First-principles data

zinc selenide [P6₄22]
functional: DFT (r2SCAN)
calculated band gap Eg: 1.08 eV
observed: ZnSe (F-43m): band gap = 2.69 eV (bulk, UV-Vis absorption)

beryllium bromide [Ibam], +1.5% uniaxial strain along [001]
functional: PBEsol+D3(BJ)
calculated band gap Eg: 5.13 eV

MgZnO2 [P4/mmm], +3% uniaxial strain along [110], other dimensions held
functional: revPBE
calculated band gap Eg: 1.45 eV
observed: MgZnO2 (alloy, P63mc): band gap = 4.5 eV (film)

ordered GaTe₀.₅Se₀.₅ [R3m], -2% biaxial strain in the (0001) plane
functional: HSE06@PBE
calculated band gap Eg: 1.05 eV
observed: GaTe0.5Se0.5 (alloy, monoclinic, C2/m): band gap = 1.8 eV (nanostructure, photoluminescence)

TaWSe₂Te₂ [P6̄m2]
functional: LDA (VWN)
calculated band gap Eg: 0.00 eV

CoRuGeSi [Pm]
functional: WC
calculated band gap Eg: 0.00 eV

ScYO₃ [P3m1]
functional: WC
calculated band gap Eg: 3.65 eV
observed: ScYO3 (phase not stated): band gap = 5.8 eV (film, co-sputtered on Ge)

Hg3ZnSe4 [P3m1]
functional: hybrid DFT (HSE06)
calculated band gap Eg: 0.30 eV